DFT results

Task: estimate the r²SCAN result for YZr3N4 (Pm-3m) (remark: without LO-TO splitting).
Answer: top optical phonon 554 cm-1

Task: estimate the PET-MAD-S 1.6 (machine-learned potential) result for monoclinic K₃In₂I₅ (C2/m) (remark: without LO-TO splitting).
Answer: top optical phonon 120 cm-1

Q: What does HSE06 give for LiO8 (Cm) (at 3 GPa) (remark: doubtful: it relaxed to a cell whose proportions differ from the given one's by over 8%; without LO-TO splitting)?
A: The top optical phonon is 1630 cm-1.

Q: What does r²SCAN give for hexagonal LuAuO₂ (P6₃/mmc) (remark: without LO-TO splitting)?
A: The top optical phonon is 692 cm-1.

Q: What does SOGGA give for chalcopyrite CuInS₂ (remark: without LO-TO splitting)?
A: The top optical phonon is 324 cm-1.
Experiment gives it a highest zone-centre phonon of 328 cm⁻¹ (infrared spectroscopy).

Task: estimate the MACE-MPA-0 (machine-learned potential) result for tetragonal Zr₃NbAg₂ (P4/mmm) (remark: without LO-TO splitting).
Answer: top optical phonon 180 cm-1

Q: What does r2SCAN+D3(BJ) give for orthorhombic CsRb₂MgBr₅ (Immm) (remark: without LO-TO splitting)?
A: The top optical phonon is 245 cm-1.

Task: estimate the HSE06 result for Cd4Zn3S6Se (R3m) (at 1 GPa) (remark: without LO-TO splitting).
Answer: top optical phonon 338 cm-1

Q: What does PET-OMat-S (machine-learned potential) give for Al3GaSb2Bi2 (Fmm2) (-3% uniaxial strain along [010]) (remark: without LO-TO splitting)?
A: The top optical phonon is 311 cm-1.

Task: estimate the r²SCAN result for Na2RuO2Cl4 (I4/mmm) (remark: without LO-TO splitting).
Answer: top optical phonon 906 cm-1

Task: estimate the AM05 result for cubic CuSi₂ (Fm-3m) (remark: without LO-TO splitting).
Answer: top optical phonon 246 cm-1

Q: What does optB88-vdW give for tetragonal Ti₂HfSb (P4/mmm) (remark: without LO-TO splitting)?
A: The top optical phonon is 211 cm-1.

Q: What does r²SCAN give for PtAu2Al (I-4m2) (remark: without LO-TO splitting)?
A: The top optical phonon is 176 cm-1.

Task: estimate the SevenNet-l3i5 (machine-learned potential) result for kesterite Cu₂ZnSnS₄ (remark: without LO-TO splitting).
Answer: top optical phonon 315 cm-1
In the lab, it shows a highest zone-centre phonon of 352 cm⁻¹ (single crystal, polarised Raman scattering).

Task: estimate the SevenNet-0+D3(BJ) (machine-learned potential) result for rhombohedral ZrTeHBr (R3m) (remark: without LO-TO splitting).
Answer: top optical phonon 1152 cm-1

Task: estimate the HSE06 result for Si2CGe (Fmm2) (-2.4% uniaxial strain along [001]) (remark: without LO-TO splitting).
Answer: top optical phonon 720 cm-1